We ran DFT (PBE) on Sr2ZnTeO6 (space group No. 225) and found that its formation energy from the elements is -1.8 eV atom⁻¹.
We ran DFT (PBEsol) on MnCoS2 (space group No. 164) and found that its calculated band gap is 0.0 eV.
When MgAgSb (space group F-43m) is calculated with DFT (r2SCAN), the calculated band gap is 0.0 eV. Measurements on MgAgSb (I-4c2) find a band gap of 0.16 eV (estimate from experiment).
When Mo substituting for W in delta-WN (space group P-6m2) (5.56% Mo) is calculated with DFT (PBEsol), the lattice parameter along the a axis is 2.847 Å, the unit cell dimension c is 2.870 Å, the average nearest-neighbor distance at the 6-coordinate dopant site is 2.209 Å and the relative variation of the volume per atom is -0.025 %.